DFT results

LDA gives Na$_{2}$ZnGeO$_{4}$ (C2/m, #12) a V/N of 10.0 A^3/atom. In the lab, Na2ZnGeO4 (Pc) shows a volume of 13.26 Å³/atom (diffraction).
revPBE+D3(BJ) predicts that ZnAl$_{2}$S$_{4}$ (R3m, #160) has a V/N of 18.8 A^3/atom. Experimentally, ZnAl2S4 (Fd-3m) has a volume of 17.88 Å³/atom (diffraction).